Computed values

When 3R-WS2 (space group R3m) (-1.5% biaxial strain in the (0001) plane) is calculated with PBE0@PBE, the calculated E$_{gap}$ is 2.05 eV. Measurements on unstrained WS2 (3R, R3m) find an optical gap of 2.07 eV. We ran MACE-MPA-0 (machine-learned potential) on NaAgLu$_{2}$O$_{4}$ (space group I-4m2) and found that its Hill shear modulus is 52.78 GPa, its Hill-averaged Young's modulus is 137.5 GPa, its C11 is 218.2 GPa, its C12 is 116.0 GPa, its C13 is 75.38 GPa and its C33 is 130.2 GPa. We ran MACE-MPA-0 (machine-learned potential) on PdPtNi2O4 (space group C2/m) (-2.4% biaxial strain in the (100) plane) and found that its volume is 10.8 Å³ per atom. We ran MACE-MPA-0 (machine-learned potential) on InGa$_{3}$P$_{4}$ (space group Cm) and found that its bulk modulus is 77 GPa. We ran PW91 on CdMg$_{4}$Se$_{5}$ (space group I-4m2) (remark: doubtful: it includes the strain energy of another functional's geometry) and found that its formation energy is -1.16 eV per atom. When AlN (space group F-43m) ((111) plane strained biaxially by -2%) is calculated with PBEsol, the volume is 10.1 Å³ per atom. Experiment gives unstrained AlN (P63mc) a volume of 10.43 Å³/atom (diffraction). When bcc Ba is calculated with PBE, the mean density of states in a window of roughly ±0.2 eV centred on E$_{F}$ is 1.282 states/eV per atom, the mean carrier speed at the Fermi energy is 3.441 10⁵ m/s, the Hill shear modulus is 5.76 GPa, the Hill-averaged Young's modulus is 14.19 GPa, the C11 is 11.94 GPa and the C12 is 7.28 GPa. Experiment gives it a shear modulus of 4.86 GPa (bcc, 298 K, annealed), a Young's modulus of 12.4 GPa (bcc), a C11 of 12.6 GPa (single crystal) and a C12 of 8 GPa (single crystal). When TlGeI$_{3}$ (space group Pm-3m) is calculated with LDA (remark: without LO-TO splitting), the top zone-centre optical mode is 112 cm^-1. When RuAl$_{5}$Cu (space group P-6m2) is calculated with SevenNet-l3i5 (machine-learned potential), the min. optical phonon freq. at Γ (imag. as negative) is 24.91 cm^-1. When CsCd$_{4}$As$_{3}$ (space group R-3m) is calculated with r2SCAN+D3(BJ)-ATM, the mean density of states in a window of roughly ±0.2 eV centred on E$_{F}$ is 0.035 states/eV per atom. When TiTaRu$_{2}$ (space group P4/mmm) (at the lattice parameters of TiWRu$_{2}$) is calculated with PBEsol, the mean NN distance is 2.626 Å and the average Ta-site bond length (14 nearest neighbors) is 2.866 Å. When Ge-IV (under an applied pressure of 1 GPa) is calculated with PBEsol, the mean density of states in a window of roughly ±0.2 eV centred on E$_{F}$ is 0.192 states/eV per atom. We ran LDA+SOC on AsCu$_{3}$ (space group Pm-3m) and found that its volume is 12.1 Å³ per atom. Measurements on AsCu3 (P-3c1) find a volume of 13.48 Å³/atom (diffraction). When Ti$_{8}$Mo$_{4}$CN$_{3}$ (space group P-3m1) (under an applied pressure of 8 GPa) is calculated with PBEsol, the mean density of states in a window of roughly ±0.4 eV centred on E$_{F}$ is 0.831 states/eV per atom. When InN (space group P-6m2) is calculated with AM05, the volume is 13.4 Å³ per atom. In the lab, InN (P63mc) shows a volume of 15.39 Å³/atom (diffraction). We ran HSE06@PBE on InNbO$_{2}$Te$_{2}$ (space group P2$_{1}$) (-1% uniaxial strain parallel to [001]) and found that its calculated E$_{g}$ (direct) is 1.157 eV. When LiYZn6P5 (space group I4mm) (at 1.5 GPa) is calculated with PBE+D3(BJ), the relative change in volume ΔV/V$_{0}$ is -2.885 %. We ran PET-OMAD-S (machine-learned potential) on SrPbSiGeO$_{6}$ (space group Pmmm) ((001) plane strained biaxially by -1.5%) and found that its volume is 10.3 Å³ per atom. When K5NCl2 (space group P4/mmm) is calculated with SevenNet-0 (machine-learned potential), the min. optical phonon freq. at Γ (imag. as negative) is 12.85 cm^-1. We ran HSE06@PBE on Rb2TaNbO6 (space group P4/mmm) and found that its calculated E$_{gap}$ is 3.33 eV. When TaTiRu$_{2}$Rh$_{2}$Co$_{2}$ (space group Pmmm) ((001) plane strained biaxially by +2.4%) is calculated with PET-OMAD-S (machine-learned potential), the E(ε) − E(0) is 17.11 meV/atom and the average of the two in-plane principal stresses (tension taken as positive) is 8.332 GPa. We ran r2SCAN on TiMo (space group Cmmm) (remark: without LO-TO splitting) and found that its top zone-centre optical mode is 236 cm^-1. When NbPF (space group Cmmm) is calculated with PW91, the formation energy is -1.22 eV per atom. We ran PBE on rock-salt NaCl (space group Fm-3m) and found that its volume is 23.3 Å³ per atom. In experiments on it, the volume is 22.43 Å³/atom (298 K, diffraction).